{"compound": "ordered W0.5Mo0.5S1.5Se0.5", "space_group": "P3m1, #156", "system": "+1% isotropic strain within the (0001) plane", "method": "PBE+D3(BJ)", "remark": "without LO-TO splitting", "highest Γ-point phonon frequency [cm^-1]": 439}
{"compound": "CoNi2Si6", "space_group": "P-3m1, #164", "system": "+1% isotropic strain within the (0001) plane", "method": "PBE", "atomic volume [Å3/atom]": 13.3}
{"compound": "TiSn3S8", "space_group": "R-3m, #166", "system": "uniaxial [11-20] strain of +3%, laterally clamped", "method": "PBEsol", "average nearest-neighbor distance [angstrom]": 2.500, "minimum first-shell coordination distance d_min of Ti [angstrom]": 2.444, "longest center-to-vertex distance in the Ti coordination polyhedron [angstrom]": 2.456}
{"compound": "Ni3Cu3Sb2", "space_group": "P-4m2", "method": "MACE-MPA-0 (machine-learned potential)", "frequency of the lowest Γ-point optical mode (negative values denote imaginary frequencies) [cm^-1]": 69.82}
{"compound": "WSSe", "space_group": "P-6m2", "method": "PBE+D3(BJ)", "density [g/cm3]": 8.801, "average nearest-neighbor distance [angstrom]": 2.472, "unit cell dimension a [angstrom]": 3.212, "c-axis length [angstrom]": 12.45, "avg. NN distance at the W site (6 neighbors) [angstrom]": 2.472}
{"compound": "SbNbTe4", "space_group": "P-6m2, #187", "system": "at 1 GPa", "method": "PBE+D3(BJ)", "atomic volume [Å3/atom]": 26.8}
{"compound": "CoNiB", "space_group": "Ima2", "method": "BLYP", "remark": "doubtful", "atomic volume [Å3/atom]": 9.1}
{"compound": "LaPd2Ge2", "space_group": "I4/mmm, #139", "method": "SCAN", "calculated bandgap [eV]": 0.00, "measured": "band gap 0 eV (a metal, no gap)"}